DFT results

crystal	symmetry	system	method	remark	result	measured
Zn$_{2}$SnSiN$_{4}$	I-4	-	CAM-B3LYP	-	calculated widest DOS gap near the Fermi level E$_{F}$ 5.875 eV; calculated occupied-unoccupied gap 5.875 eV	-
Pb3O4	P42/mbc	Se substituting for O (site 2 of 2), 1 in 16	hybrid DFT (HSE06)	-	calculated widest DOS gap near the Fermi level E$_{F}$ 2.055 eV; calculated occupied-unoccupied gap 2.055 eV	undoped Pb3O4 (red lead, P42/mbc): band gap 2.25 eV
Sc3Al3N2O6	C2/m	Y substituting for Sc (4-fold site), 1 in 6	DFT (PBEsol)	-	calculated widest DOS gap near the Fermi level E$_{F}$ 2.788 eV; calculated occupied-unoccupied gap 2.788 eV	-
Rb2NiBr4Cl2	I4/mmm	-	CAM-B3LYP	-	calculated widest DOS gap near the Fermi level E$_{F}$ 3.454 eV; calculated occupied-unoccupied gap 3.454 eV	-
BaGe$_{3}$Se$_{4}$	Pm	-	DFT (PBEsol)	-	calculated widest DOS gap near the Fermi level E$_{F}$ 0.550 eV; calculated occupied-unoccupied gap 0.550 eV	-
Rb2MnSe2	Ibam	K substituting for Rb, 1 in 12	DD-r²SCANH	not the ground state	calculated widest DOS gap near the Fermi level E$_{F}$ 3.340 eV; calculated occupied-unoccupied gap 3.340 eV; net spin magnetization integrated over the cell 30 Bohr magnetons; largest single-site spin moment (m$_{max}$) 4.520 Bohr magnetons	-
Na$_{4}$AgI$_{5}$	R-3m	-	hybrid DFT (HSE06)	-	calculated widest DOS gap near the Fermi level E$_{F}$ 3.725 eV; calculated occupied-unoccupied gap 3.725 eV	-
monoclinic Ga$_{2}$S$_{3}$	Cc	sodium dopant on a gallium site (site 1 of 2), 25% Na	hybrid DFT (HSE06)	-	calculated widest DOS gap near the Fermi level E$_{F}$ 3.344 eV; calculated occupied-unoccupied gap 3.344 eV	undoped Ga2S3 (Cc): band gap 3.2 eV
LaScO$_{3}$	P2$_{1}$/m	-	hybrid DFT (HSE06)	-	calculated widest DOS gap near the Fermi level E$_{F}$ 5.329 eV; calculated occupied-unoccupied gap 5.329 eV	LaScO3 (Pnma): band gap 6.0 eV (onset of optical conductivity)
titanite-type CaGe$_{2}$O$_{5}$	C2/c	zinc dopant on a calcium site, 1 in 4	DFT (PBEsol)	-	calculated widest DOS gap near the Fermi level E$_{F}$ 2.433 eV; calculated occupied-unoccupied gap 2.433 eV	-
chalcopyrite CuBS$_{2}$	-	-	PBEsol+D3(BJ)	-	calculated widest DOS gap near the Fermi level E$_{F}$ 1.622 eV; calculated occupied-unoccupied gap 1.622 eV	optical gap 3.61 eV (at an unstated temperature, by diffuse reflectance, on a powder)
Ag₂AlCoF₇	Imma	-	hybrid DFT (HSE06)	-	calculated widest DOS gap near the Fermi level E$_{F}$ 3.098 eV; largest single-site spin moment (m$_{max}$) 2.739 Bohr magnetons	-
BeCd$_{4}$S$_{5}$	I-4	-	hybrid DFT (HSE06)	-	calculated widest DOS gap near the Fermi level E$_{F}$ 2.616 eV; calculated occupied-unoccupied gap 2.616 eV	-
Li$_{4}$SSe	P4/mmm	nitrogen dopant on a sulfur site, 1 in 4	DFT (r2SCAN)	-	calculated widest DOS gap near the Fermi level E$_{F}$ 1.771 eV; calculated occupied-unoccupied gap 0.753 eV	-
GaAlN$_{2}$	P4/nmm	-	RS-DDH	-	calculated widest DOS gap near the Fermi level E$_{F}$ 3.536 eV; calculated occupied-unoccupied gap 3.536 eV	-
m-LaNbO$_{4}$	-	-	DFT (LDA)	doubtful: the cell's symmetry or starting geometry may have kept it from a lower structure	calculated widest DOS gap near the Fermi level E$_{F}$ 4.066 eV; calculated occupied-unoccupied gap 4.066 eV	optical gap 4.35 eV (from a fit that allows for excitons, at an unstated temperature, by diffuse reflectance, on a powder)
Cd$_{3}$HgZn$_{2}$S$_{6}$	P3m1	-	DFT (LDA)	-	calculated widest DOS gap near the Fermi level E$_{F}$ 0.551 eV; calculated occupied-unoccupied gap 0.551 eV	-
Sn$_{4}$Ge$_{2}$STe$_{5}$	P3m1	-	hybrid DFT (HSE06)	-	calculated widest DOS gap near the Fermi level E$_{F}$ 0.477 eV; calculated occupied-unoccupied gap 0.477 eV	-
SnGe$_{4}$O$_{9}$	C2	neutral tin self-interstitial, 28-atom cell	vdW-DF2	-	calculated widest DOS gap near the Fermi level E$_{F}$ 1.337 eV; calculated occupied-unoccupied gap 0.040 eV	-
CaCrP$_{2}$O$_{7}$	P-1	neutral calcium vacancy defect, 44-atom cell	hybrid DFT (HSE06)	not the ground state	calculated widest DOS gap near the Fermi level E$_{F}$ 1.697 eV; calculated occupied-unoccupied gap 1.697 eV; net spin magnetization integrated over the cell 14 Bohr magnetons; largest single-site spin moment (m$_{max}$) 3.317 Bohr magnetons	-
In$_{4}$Se$_{3}$S	-	neutral indium vacancy defect (site 3 of 8) in a sheet, 32-atom cell	DFT (r2SCAN)	doubtful: the cells may differ in a second way, such as a distortion that only some of them made, so their differences needn't come from the stated change	calculated widest DOS gap near the Fermi level E$_{F}$ 0.880 eV	-
InAl$_{9}$Sb$_{10}$	P1	magnesium dopant on an aluminum site (site 9 of 9), 1 in 18	hybrid DFT (HSE06)	-	calculated widest DOS gap near the Fermi level E$_{F}$ 1.488 eV; calculated occupied-unoccupied gap 0.000 eV	-
wurtz-stannite MgCu$_{2}$SiS$_{4}$	-	nickel dopant on a silicon site, 1 in 4	hybrid DFT (HSE06)	-	calculated widest DOS gap near the Fermi level E$_{F}$ 1.770 eV; calculated occupied-unoccupied gap 0.000 eV; net spin magnetization integrated over the cell 2 Bohr magnetons; largest single-site spin moment (m$_{max}$) 1.556 Bohr magnetons	undoped MgCu2SiS4 (Pmn21): optical gap 3.2 eV (at an unstated temperature, by diffuse reflectance)
ilmenite-type ZnSnO3	R-3	-	r²SCAN+rVV10	-	calculated widest DOS gap near the Fermi level E$_{F}$ 2.199 eV; calculated occupied-unoccupied gap 2.199 eV	band gap 3.7 eV (powder, optical absorption)